Computed values

PET-OMat-S+D3(BJ) (machine-learned potential) gives tetragonal As2Ga3N (space group I-4m2) ((001) plane strained biaxially by +0.8%) a mean atomic volume of 19 Å3/atom.
BEEF-vdW predicts that tetragonal CaO4W (space group I4_1/a) has a mean atomic volume of 14 Å3/atom. Measurements on CaO4W (I41/a) find a volume of 13.03 Å³/atom (diffraction).